BLYP run on ferroelectric lithium niobate in No. 161, biaxial ε∥ = -2%, (0001) plane finished: theoretical smallest direct gap = 3.356 eV; vs lab value: unstrained LiNbO3 (R3c): smallest direct gap = 4.3 eV (single crystal, 298 K, direct transition)
PBE0 run on FrAuS in No. 63 finished: theoretical smallest direct gap = 2.906 eV
hybrid DFT (HSE06) run on Mg2SiO4 (magnesium orthosilicate) in No. 164, biaxial ε∥ = +1%, (0001) plane finished: theoretical smallest direct gap = 6.578 eV; vs lab value: unstrained Mg2SiO4 (forsterite, Pnma): band gap = 8.7 eV (300 K, normal-incidence specular reflectance)
GW (G₀W₀@r²SCAN) run on GaIn4P2As3 in No. 44 finished: theoretical smallest direct gap = 0.802 eV
hybrid DFT (HSE06) run on MgCd3SeTe3 in No. 25, -1% uniaxial deformation along [010] finished: theoretical smallest direct gap = 1.694 eV
SCAN+rVV10 run on SnGeBi2Se5 in No. 160 (remark: doubtful: the gap is so narrow that the bands may be crossed or inverted) finished: theoretical smallest direct gap = 0.274 eV
LMBJ run on Sr2Sc2O5 in C2/m, on the lattice of Ba2Sc2O5 finished: theoretical smallest direct gap = 5.700 eV
hybrid DFT (HSE06) run on ScInCO in No. 166 finished: theoretical smallest direct gap = 0.626 eV
hybrid DFT (HSE06) run on ordered Rb2Se0.5Te0.5 in No. 166 finished: theoretical smallest direct gap = 2.647 eV
WC run on LiNbOsSn in No. 216 finished: theoretical smallest direct gap = 1.329 eV
hybrid DFT (HSE06) run on SnGe2SiTe8 in P-4 (remark: doubtful: it relaxed to a cell whose proportions differ from the given one's by over 8%) finished: theoretical smallest direct gap = 1.282 eV, hole mass (harmonic mean over directions) = 0.403 m_e
SG4 run on BaHOCl in P63mc finished: theoretical smallest direct gap = 5.061 eV
GW (G₀W₀@HSE06) run on BaZrAs2O8 in No. 12 finished: theoretical smallest direct gap = 7.236 eV
AM05 run on LaInSe2 in R3m finished: theoretical smallest direct gap = 1.742 eV
hybrid DFT (HSE06) run on KAg2SbSe4 in I-42m, -0.5% biaxial strain in the (100) plane finished: theoretical smallest direct gap = 1.832 eV, energy relative to the unstrained cell = 0.125 meV/atom, mean in-plane stress, positive in tension = -0.103 GPa
GW (G₀W₀@HSE06) run on CaY2TiO6 in No. 146 finished: theoretical smallest direct gap = 6.278 eV
r²SCAN+rVV10 run on HgPb4S5 in R-3m finished: theoretical smallest direct gap = 0.758 eV
TASK run on ordered Si0.5Ge0.5 in No. 95 finished: theoretical smallest direct gap = 0.902 eV
hybrid DFT (HSE06) run on Rb2HfIBr5 in No. 107 finished: theoretical smallest direct gap = 3.793 eV
hybrid DFT (HSE06) run on CaGe3S4 in No. 6, biaxial ε∥ = -2.4%, (010) plane finished: theoretical smallest direct gap = 0.937 eV
hybrid DFT (HSE06) run on CsC in No. 71 finished: theoretical smallest direct gap = 4.154 eV
DFT (r2SCAN) run on ordered Mg0.25Cd0.75Se in No. 25 finished: theoretical smallest direct gap = 1.498 eV
DD-r²SCANH run on Cs5AuO2Se in No. 123 finished: theoretical smallest direct gap = 3.518 eV
DFT (r2SCAN) run on Ca3GeO5 in No. 215, lattice fixed to that of Sr3GeO5 finished: theoretical smallest direct gap = 2.797 eV
sX-LDA run on RbMg4P2As in P4/mmm finished: theoretical smallest direct gap = 1.697 eV
evGW0@PBEsol run on TiGeO4 in No. 26 finished: theoretical smallest direct gap = 6.199 eV
r²SCAN+D3(BJ)-ATM+SOC run on B7P4Sb3 in R3m finished: theoretical smallest direct gap = 1.120 eV
hybrid DFT (HSE06) run on RbMgSbI6 in No. 149, under an applied pressure of 8 GPa finished: theoretical smallest direct gap = 2.705 eV
PBEsol+D3(BJ) run on In2GaAlN4 in No. 111, biaxial ε∥ = -2%, (001) plane finished: theoretical smallest direct gap = 0.778 eV
GW (G₀W₀@PBE) run on ordered Mg0.25Zn0.75Te in No. 215, biaxial ε∥ = +3%, (110) plane finished: theoretical smallest direct gap = 1.814 eV; vs lab value: unstrained Mg0.25Zn0.75Te (alloy, F-43m): band gap = 2.4 eV (UV-vis-NIR transmittance)
hybrid DFT (HSE06) run on MgAs2O6 in No. 162, -2.4% axial strain along [11-20] at fixed cross-section finished: theoretical smallest direct gap = 5.989 eV, uniaxial stress, positive in tension = -9.928 GPa
hybrid DFT (HSE06) run on Sc3InN4 in Pmmm, +1.2% biaxial strain in the (010) plane finished: theoretical smallest direct gap = 1.786 eV